formula & symmetry & case & method & remark & surface energy per unit area [J m⁻²] & lab value \\
\hline
Ta$_{5}$Nb$_{2}$Co$_{6}$ & R-3m & (10-11) facet, 12.6 Å slab & MACE-MPA-0 (machine-learned potential) & - & 2.67 & - \\
Cu$_{2}$O$_{3}$ & Fdd2 & (110) facet, 14.9 Å slab & r2SCAN+rVV10 & - & 1.78 & - \\
IrPtNi$_{2}$Al$_{4}$ & I4mm & (100) facet, 6.1 Å slab & HSE06 & doubtful: it includes the strain energy of another functional's geometry & 1.76 & - \\
NbNiGe & Pnma & (010) facet, 3.7 Å slab & HSE06 & doubtful: it includes the strain energy of another functional's geometry & 2.13 & - \\
RhCu$_{4}$Al$_{5}$ & P4/m & (110) facet, 13.9 Å slab & vdW-DF-C09 & doubtful: it includes the strain energy of another functional's geometry & 2.04 & - \\
La2Pd6Zn & P-3m1 & (10-11) surface, 7.6 Å film & rev-vdW-DF2 & doubtful: it includes the strain energy of another functional's geometry & 1.45 & - \\
ordered Mg$_{0.5}$Zn$_{0.5}$SiO$_{3}$ & C2/c & (001) facet, 9.9 Å slab & HSE06 & - & 1.25 & - \\
InCu$_{3}$Au$_{4}$Sn$_{4}$ & C2/m & (100) facet, 19.9 Å slab & GAM & doubtful: it includes the strain energy of another functional's geometry & 0.39 & - \\
HfZrSn & P4/nmm & (001) facet, 7.9 Å slab & GGA-PBEsol & - & 1.25 & - \\
YCoAl$_{2}$ & Cmcm & (001) facet, 10.5 Å slab & WC & doubtful: it includes the strain energy of another functional's geometry & 1.79 & - \\
Pt & P6$_{3}$/mmc & (0001) facet, 11.5 Å slab & GGA-PBEsol & - & 1.67 & Pt (Fm-3m): mean surface energy 2.49 J/m² (by extrapolating the liquid's surface tension to 0 K) \\
KTe & P6$_{3}$/mmc & (11-20) facet, 13.9 Å slab & r²SCAN & - & 0.26 & - \\
CoNiCu$_{3}$ & R3m & (11-20) facet, 7.4 Å slab & EAM (force field) & - & 1.88 & - \\
Sr$_{2}$La$_{2}$O$_{5}$ & Cmce & (001) facet, 10.2 Å slab & SOGGA & doubtful: it includes the strain energy of another functional's geometry & 1.34 & - \\
Ag$_{7}$Al & I4/mmm & (100) facet, 6.1 Å slab & GGA-PBEsol & - & 1.16 & - \\
GaO & Immm & (100) facet, 9.8 Å slab & HSE06 & - & 1.02 & - \\
NbSiC2 & Pmn21 & (100) surface, 4.8 Å film & r²SCAN & - & 1.94 & - \\
Hf3NbCN2 & Imm2 & (100) surface, 11.1 Å film & r2SCAN+SOC & doubtful: it includes the strain energy of another functional's geometry & 1.71 & - \\
ordered InAs$_{0.5}$Sb$_{0.5}$ & P4/nmm & (100) facet, 11.3 Å slab & HISS & doubtful: it includes the strain energy of another functional's geometry & 0.38 & - \\
Ba$_{2}$ThAg$_{2}$Se$_{5}$ & C2/m & (010) facet, 4.3 Å slab & PET-OMat-S (machine-learned potential) & - & 0.40 & - \\
ordered In$_{0.8}$Ga$_{0.2}$As$_{0.2}$Sb$_{0.8}$ & R3m & (11-20) facet, 9.0 Å slab & PET-OMAD-S (machine-learned potential) & - & 0.42 & - \\
BaHfP2 & R-3m & (11-20) surface, 9.7 Å film & r²SCAN & - & 0.91 & - \\
CaO$_{3}$ & Aea2 & (010) facet, 9.1 Å slab & GGA-PBEsol & - & 0.60 & - \\
Cs$_{5}$CuBi$_{2}$ & R-3m & (11-20) facet, 16.1 Å slab & r2SCAN+rVV10 & - & 0.33 & - \\
Ag$_{7}$Cu & Cmmm & (100) facet, 19.4 Å slab & PET-OMat-S (machine-learned potential) & - & 0.86 & - \\
Pd2Au2Ag3 & C2/m & (001) surface, 12.5 Å film & vdW-DF-C09 & doubtful: it includes the strain energy of another functional's geometry & 1.70 & - \\
Ba$_{5}$O$_{4}$ & I4/m & (101) facet, 9.3 Å slab & GGA-PBEsol & - & 0.34 & - \\
Ca$_{2}$AgAuAs$_{2}$ & P-6m2 & (11-20) facet, 4.4 Å slab & PET-MAD-S 1.6 (machine-learned potential) & - & 0.85 & - \\
RuCo$_{2}$Ni$_{2}$Al$_{5}$ & Amm2 & (010) facet, 6.0 Å slab & vdW-DF2 & doubtful: it includes the strain energy of another functional's geometry & 1.46 & - \\
CsScS$_{2}$ & R3m & (11-20) facet, 5.7 Å slab & PET-OMat-S (machine-learned potential) & - & 0.40 & - \\
ZrCu$_{3}$ & P6$_{3}$/mmc & (0001) facet, 8.4 Å slab & HSE06 & doubtful: it includes the strain energy of another functional's geometry & 1.70 & - \\
CaPd$_{2}$NiGa$_{4}$ & R-3m & (10-10) facet, 4.8 Å slab & HSE06 & doubtful: it includes the strain energy of another functional's geometry & 1.09 & - \\